Simulation summary

Compound, Space group, System, experimental value, Method, Result
PbTiO₃ (lead titanate), "P4mm, No. 99", at 8 gigapascals, -, HSEsol, calculated band gap 2.6 eV
AlBP₂, "P-4m2, No. 115", +2% strain applied along the [100] axis, -, PET-OMAD-S (machine-learned potential), volume 16 Å³/atom
ordered In₀.₅Al₀.₅N, "P3m1, No. 156", ε_biax = -3.6% in the (10-10) plane, -, CHGNet 0.3.0 (machine-learned potential), volume 13 Å³/atom
Cu₂La, "P6/mmm, No. 191", +1.6% strain applied along the [0001] axis, "unstrained Cu2La (P6/mmm): a = 4.345, c = 3.819 Å (diffraction)", GGA-PBEsol, lattice constant a 4.255 Å; lattice constant c 3.810 Å; density 7.394 g/cm³; mean distance to the nearest neighbour 2.674 Å; shortest distance from Cu to its first shell of neighbours 2.457 Å; longest distance from Cu to its first shell of neighbours 2.457 Å
ordered InP₀.₅As₀.₅, "I-42d, No. 122", -, -, GFN1-xTB (tight binding), shear modulus (Hill average) 18.98 GPa; Young's modulus (Hill average) 51.48 GPa; elastic constant C11 76.20 GPa; elastic constant C12 50.97 GPa; elastic constant C13 51.50 GPa; elastic constant C33 76.11 GPa
LiYSe2, R-3m, -, -, LDA, volume 21 Å³/atom
diamond (carbon), -, -, "band gap = 5.47 eV (diamond, 300 K)", GGA-PBE, calculated band gap 4.1 eV
half-Heusler titanium cobalt antimonide, -, ε_biax = -1.2% in the (001) plane, -, rVV10, "energy relative to the unstrained cell 4.810 meV/atom; mean in-plane stress, positive in tension -3.538 GPa"